{"compound": "Ag2Cu7 (100) surface", "space_group": "C2/m", "system": "t_film = 20.8 Å", "method": "HSE", "computed energy gap [eV]": 0.00}
{"compound": "RhZnSn", "space_group": "F-43m", "method": "HISS", "computed energy gap [eV]": 0.00}
{"compound": "MgZn2SSe2", "space_group": "P3m1", "method": "DFT-LDA", "computed energy gap [eV]": 1.26}
{"compound": "ordered Sn0.8Ge0.2Te (11-20) surface", "space_group": "R-3m", "system": "t_film = 6.6 Å", "method": "HISS", "remark": "doubtful: the cells may differ in a second way, such as a distortion that only some of them made, so their differences needn't come from the stated change", "computed energy gap [eV]": 0.36}
{"compound": "HfNi2Te3", "space_group": "C2/m", "method": "HSE", "computed energy gap [eV]": 0.00}
{"compound": "TiCoNiZn", "space_group": "F-43m", "method": "r²SCAN+rVV10", "computed energy gap [eV]": 0.00}
{"compound": "Ti4Ag3", "space_group": "I4/mmm", "method": "GGA-PBEsol", "computed energy gap [eV]": 0.00}
{"compound": "Y2Ni2Se (10-11) surface", "space_group": "R-3m", "system": "t_film = 13.4 Å", "method": "r²SCAN", "computed energy gap [eV]": 0.00}
{"compound": "La2Rh2Zn (001) surface", "space_group": "C2/c", "system": "t_film = 3.8 Å", "method": "GGA-PBEsol", "computed energy gap [eV]": 0.00}
{"compound": "Sb2SeTe2", "space_group": "C2/m", "system": "atomically thin sheet, layer number N = 1", "method": "r²SCAN+D3(BJ)", "computed energy gap [eV]": 0.76, "measured": "bulk Sb2SeTe2 (alloy, R-3m): band gap = 0.42 eV (98 K, FTIR)"}
{"compound": "InAlAsSb (100) surface", "space_group": "Pmn21", "system": "t_film = 19.5 Å", "method": "GGA-PBEsol", "computed energy gap [eV]": 0.86}
{"compound": "RuRh2Pd (11-20) surface", "space_group": "R-3m", "system": "t_film = 5.4 Å", "method": "HSE", "computed energy gap [eV]": 0.00}
{"compound": "MnFe2PtNi2 (110) surface", "space_group": "P4mm", "system": "t_film = 5.6 Å", "method": "HSE", "remark": "not the ground state", "computed energy gap [eV]": 0.00}
{"compound": "Fr2WOCl5", "space_group": "I4mm", "method": "r²SCAN", "computed energy gap [eV]": 0.00}
{"compound": "Al2Se2Te", "space_group": "Immm", "method": "HSE", "remark": "doubtful", "computed energy gap [eV]": 0.58}
{"compound": "Ba2AgCu (11-20) surface", "space_group": "R3m", "system": "t_film = 4.6 Å", "method": "r²SCAN", "computed energy gap [eV]": 0.00}
{"compound": "Li2CaGe", "space_group": "Fm-3m", "method": "HSE12s+SOC", "computed energy gap [eV]": 0.25}
{"compound": "ZnO (100) surface", "space_group": "Pnma", "system": "t_film = 14.2 Å", "method": "HSE", "computed energy gap [eV]": 2.62, "measured": "bulk ZnO (phase not stated): band gap = 3.44 eV (low temperature, low-temperature optical spectroscopy)"}
{"compound": "MgRh2Al", "space_group": "P4/mmm", "system": "(110) surface, 6.4 Å film", "method": "HSE", "computed energy gap [eV]": 0.00}
{"compound": "MgRhSi2", "space_group": "Cmcm", "system": "(010) surface, 4.5 Å film", "method": "GGA-PBEsol", "computed energy gap [eV]": 0.00}
{"compound": "SrNi2Ge (11-20) surface", "space_group": "R-3m", "system": "t_film = 6.1 Å", "method": "HISS", "computed energy gap [eV]": 0.00}
{"compound": "Ni5As (110) surface", "space_group": "C2/m", "system": "t_film = 8.1 Å", "method": "HSE", "computed energy gap [eV]": 0.00}
{"compound": "Pt5Ni4 (100) surface", "space_group": "C2/m", "system": "t_film = 8.0 Å", "method": "r²SCAN", "computed energy gap [eV]": 0.00}
{"compound": "CaPtAl", "system": "(100)-oriented film, roughly 7 Å in thickness, outermost Al sites occupied by Sn", "method": "HISS+SOC", "computed energy gap [eV]": 0.00}
{"compound": "Sc2ZnGa", "system": "(110) film, about 9 Å thick", "method": "GAM", "computed energy gap [eV]": 0.00}
{"compound": "SrCa2Al (110) surface", "space_group": "P4mm", "system": "t_film = 5.4 Å", "method": "r²SCAN+rVV10", "computed energy gap [eV]": 0.00}
{"compound": "Sc5Ir4In", "space_group": "P4/mmm", "method": "GGA-PBEsol", "computed energy gap [eV]": 0.00}
{"compound": "Fr5HF4 (110) surface", "space_group": "I4/m", "system": "t_film = 13.7 Å", "method": "HSE", "computed energy gap [eV]": 3.04}
{"compound": "HfVS2Te2", "space_group": "P2/m", "system": "atomically thin sheet, layer number N = 1", "method": "r²SCAN", "computed energy gap [eV]": 0.00}
{"compound": "CaSnTeO6 (11-20) surface", "space_group": "P312", "system": "t_film = 7.9 Å", "method": "HSE", "computed energy gap [eV]": 3.15}
{"compound": "CoNi5 (11-20) surface", "space_group": "P-6m2", "system": "t_film = 6.1 Å", "method": "HSE", "computed energy gap [eV]": 0.00}
{"compound": "ScGe (001) surface", "space_group": "Pnma", "system": "t_film = 8.1 Å", "method": "r²SCAN", "computed energy gap [eV]": 0.00}